{"formula": "ZrWSi4", "sg": "Amm2", "xc": "PBE", "mass density [g/cm^3]": 6.943, "average nearest-neighbor distance [angstrom]": 2.595, "lattice constant a [angstrom]": 3.909, "lattice constant b [angstrom]": 3.478, "lattice parameter c [angstrom]": 13.63, "mean distance d_avg of the 10 nearest atoms from the Zr site [angstrom]": 2.804}
{"formula": "Cu3TaSe3S", "sg": "R3m", "xc": "HSE06", "computed smallest direct gap [eV]": 2.971}
{"formula": "molybdenum ditelluride (MoTe2)", "case": "isolated sheet, +1.5% uniaxial strain along a shortest lattice vector", "xc": "PBE", "energy relative to the unstrained structure [meV atom⁻¹]": 1.619, "uniaxial stress (tension positive) [N/m]": 0.982}
{"formula": "Co7Ge2Si2", "sg": "P3m1, no. 156", "case": "+2% biaxial strain in the (10-10) plane, other dimensions held", "xc": "LDA", "net magnetic moment μ [μB per atom]": 0.12}
{"formula": "Li2PbGeS4", "sg": "I-4", "case": "-1% biaxial strain in the (001) plane", "xc": "PBE+D3(BJ)", "hole effective mass (harmonic mean over directions) [mₑ]": 0.968}
{"formula": "B2NAs", "sg": "P-6m2, no. 187", "xc": "MACE-MPA-0 (machine-learned potential)", "remark": "doubtful: it includes the strain energy of another functional's geometry", "ΔEf [eV/atom]": 0.67}
{"formula": "Ga2AlSbAs2", "sg": "P3m1, no. 156", "case": "-1% uniaxial strain along [11-20]", "xc": "PET-OMat-S+D3(BJ) (machine-learned potential)", "remark": "without LO-TO splitting", "highest Γ-point phonon frequency [1/cm]": 366}
{"formula": "Si3GeSn2", "sg": "Cm, no. 8", "xc": "MACE-MPA-0 (machine-learned potential)", "ΔEf [eV/atom]": 0.09}
{"formula": "PtPdNi2Si4", "sg": "Pm, no. 6", "case": "+1.6% biaxial strain in the (001) plane", "xc": "r2SCAN", "near-Fermi-level density of states (DOS, window half-width ≈ 0.2 eV) [states/eV per atom]": 0.239}
{"formula": "TiSiC2", "sg": "R3m, no. 160", "xc": "r2SCAN", "static k value": 18.0}
{"formula": "Re2MoO9", "sg": "P4/mmm", "case": "-3% uniaxial strain along [110]", "xc": "PBE", "lattice constant a [angstrom]": 3.781, "lattice parameter c [angstrom]": 11.42, "mass density [g/cm^3]": 6.235, "average nearest-neighbor distance [angstrom]": 1.886, "shortest Re–X distance (X in the first shell) [angstrom]": 1.871, "maximum distance from Re to its first-shell neighbors [angstrom]": 1.905}
{"formula": "MnAl6", "sg": "Cmcm, no. 63", "xc": "PET-OMat-S (machine-learned potential)", "ΔEf [eV/atom]": -0.18, "measured": "formation enthalpy = -0.1283 eV/atom"}